First-principles data

Calculations on LiSc2NbO6 (R3) ((0001)-plane biaxial strain: +1.5%) with r2SCAN yield a computed minimum direct energy gap of 4.271 eV.

In experiments on YVO4 (I41/amd), the band gap is 3.8 eV. Calculations on YVO4 (yttrium orthovanadate) (P4/nbm) with rev-vdW-DF2+U yield a computed minimum direct energy gap of 2.523 eV.

Calculations on ordered Al0.75Ga0.25O (P1) (ε = +2.4% along [001], all other strain components zero) with HSE06 yield a computed minimum direct energy gap of 3.492 eV.

Calculations on Ba3CaTa2O9 (barium calcium tantalate) (P-3m1) with HSE06 yield a computed minimum direct energy gap of 4.989 eV.

With HSE06, we obtain for ordered Ba0.25Ca0.75S (Cmmm) ([001]–[100] shear strain: +3%) a computed minimum direct energy gap of 3.202 eV.

With LC-ωPBE, we obtain for GaAlBAs3 (P3m1) (+3% biaxial strain in the (0001) plane) a computed minimum direct energy gap of 5.397 eV.

Calculations on B3PAsSb (P3m1) ((0001)-plane biaxial strain: -0.75%) with r2SCAN0 yield a computed minimum direct energy gap of 3.168 eV.

Calculations on KLuO2 (P63/mmc) (on the lattice of KYO2) with PBE0 yield a computed minimum direct energy gap of 5.764 eV.

Calculations on GeSi5 (I-4m2) (-3% uniaxial strain along [110]) with HSE12s yield a computed minimum direct energy gap of 1.077 eV.

Calculations on ordered Mg0.75Zn0.25O (Cmmm) (at p = 2 GPa) with HSE06 yield a computed minimum direct energy gap of 5.434 eV.

With EV93, we obtain for LaScCu2O4 (P-3m1) (on the lattice of YScCu2O4) a computed minimum direct energy gap of 2.366 eV.

Experiment gives unstrained SiC (3C, F-43m) a smallest direct gap of 5.8 eV (X5v-X1c critical point transition, assigned with band calculation, reflectivity). With evGW@r2SCAN, we obtain for SiC (silicon carbide) (P4_2/mnm) (under uniaxial strain of -2% in the [100] direction) a computed minimum direct energy gap of 3.941 eV.

Experimentally, unstrained ScNbO4 (monoclinic wolframite-type, P2/c) has a band gap of 4.8 eV (powder, UV-vis diffuse reflectance). Calculations on ScNbO4 (scandium niobate) (C2/m) ((001)-plane biaxial strain: +0.8%) with GW (G₀W₀@PBEsol) yield a computed minimum direct energy gap of 5.593 eV.

Measurements on BaSe3 (P-421m) at ambient pressure find a smallest direct gap of 1.7 eV (powder, optical absorption edge). Calculations on BaSe3 (barium triselenide) (P-42_1m) (at p = 1.5 GPa) with ωB97X yield a computed minimum direct energy gap of 6.734 eV.

With HSE06, we obtain for ordered Mg0.5Cd0.5Se (Cm) (at p = 1 GPa) a computed minimum direct energy gap of 2.494 eV.

With r2SCAN, we obtain for SrSb2SnO6 (R3) (under uniaxial strain of +3% in the [0001] direction) (remark: doubtful) a computed minimum direct energy gap of 3.812 eV.

Calculations on Ag2ZnGeS2Se2 (Fmm2) with HSE06 yield a computed minimum direct energy gap of 1.110 eV.

Calculations on ordered Cs0.5Rb0.5SrP (P4mm) with LC-ωPBE yield a computed minimum direct energy gap of 6.599 eV.

Experimentally, In2O3 (cubic, Ia-3) has a band gap of 2.8 eV (direct). Calculations on In2O3 (indium oxide) (C2/m) with vdW-DF-cx yield a computed minimum direct energy gap of 0.725 eV.

Calculations on Cs2P2SO5 (Imm2) ((001)-plane biaxial strain: +1%) with HISS yield a computed minimum direct energy gap of 6.272 eV.

With HSE06, we obtain for MgSnO3 (R3c) a computed minimum direct energy gap of 4.268 eV.

Calculations on Mg3BN3 (magnesium boron nitride) (P4/mmm) ((001)-plane biaxial strain: -3%) with LDA yield a computed minimum direct energy gap of 0.673 eV.

With HISS+SOC, we obtain for ordered Cd0.5Hg0.5Te (Pmn2_1) a computed minimum direct energy gap of 0.647 eV.

With HSE06, we obtain for Tl2H2I3Br (Fmm2) (+1% biaxial strain in the (001) plane, other dimensions held) a computed minimum direct energy gap of 3.001 eV.